Calculations on MgGePb2N4 (No. 39) with DFT-PBEsol yield a ΔEf of 0.13 eV/atom.
With DFT (LDA), we obtain for ordered TaSi0.5Ge0.5 (No. 47) (under 1.5 GPa pressure) a calculated electronic band gap of 0.00 eV.
With DFT-PBE, we obtain for fcc germanium a volume per atom of 19.7 Å³/atom. Experiment gives Ge (Fd-3m) a volume of 22.63 Å³/atom (diffraction).
Calculations on t-hafnium oxide (ε_biax = -1% in the (001) plane) with DFT-PBE yield a strain energy of 4.338 meV/atom and a direction-averaged in-plane stress σip (positive for tension) of -5.901 GPa.
With DFT (LDA), we obtain for BiRuO3 (No. 161) (ε_biax = +1.6% in the (0001) plane) a calculated electronic band gap of 0.00 eV.
Calculations on CaYAsS (P4/mmm) with WC yield a mean density of states in a window of roughly ±0.2 eV centred on EF of 0.039 states/eV per atom.
Calculations on cesium silver bismuth chloride (No. 123) with MACE-MPA-0 (machine-learned potential) yield a c44 of 2.35 GPa and a Voigt-Reuss-Hill Poisson ratio ν_VRH of 0.319.
Calculations on GeSiO4 (P21) (+2% uniaxial strain along [100]) with DFT-PBE yield a strain energy of 0.827 meV/atom and an applied uniaxial stress (σ > 0 for tension) of 1.093 GPa.